When tetragonal Ba2AgRuO5 in P4/mmm is calculated with r2SCAN linear response, the magnon bandwidth from linear-response theory is 79 meV, the paramagnetic Curie temperature θ_p from linear-response theory is -430 K and the spin-wave speed c from linear-response exchange parameters is 46.0 km/s.

We ran r2SCAN linear response on RbFeBeAs2 in P42/mmc and found that its magnon bandwidth from linear-response theory is 206 meV, its paramagnetic Curie temperature θ_p from linear-response theory is -1216 K and its spin-wave speed c from linear-response exchange parameters is 86.3 km/s.

We ran r2SCAN linear response on tetragonal CsFeO2 in I-42d and found that its magnon bandwidth from linear-response theory is 190 meV, its paramagnetic Curie temperature θ_p from linear-response theory is -1562 K and its spin-wave speed c from linear-response exchange parameters is 60.5 km/s.

We ran r2SCAN linear response on orthorhombic BaFe2Se3 in Amm2 and found that its magnon bandwidth from linear-response theory is 310 meV, its paramagnetic Curie temperature θ_p from linear-response theory is 186 K, its spin-wave speed c from linear-response exchange parameters is 42.9 km/s and its mean-field Néel temperature T_N from linear-response theory is 1345 K. Experiment gives BaFe2Se3 (Pnma) a highest magnon energy of 198 meV (the centre of the highest band, at 5 K, by inelastic neutron scattering, on a powder).

When orthorhombic BaCoS2 in Pmmn is calculated with r2SCAN linear response, the magnon bandwidth from linear-response theory is 105 meV.

We ran r2SCAN linear response on tetragonal BaMnZnP2 in I-4m2 and found that its magnon bandwidth from linear-response theory is 97 meV, its paramagnetic Curie temperature θ_p from linear-response theory is -766 K and its spin-wave speed c from linear-response exchange parameters is 41.8 km/s.

We ran r2SCAN linear response on tetragonal NaFeS2 in I-42d and found that its magnon bandwidth from linear-response theory is 191 meV, its paramagnetic Curie temperature θ_p from linear-response theory is -1436 K, its spin-wave speed c from linear-response exchange parameters is 70.7 km/s and its mean-field Néel temperature T_N from linear-response theory is 1559 K.

We ran r2SCAN linear response on trigonal Ba3CaRu2O9 in P-3m1 and found that its magnon bandwidth from linear-response theory is 71 meV, its paramagnetic Curie temperature θ_p from linear-response theory is -570 K and its spin-wave speed c from linear-response exchange parameters is 32.7 km/s.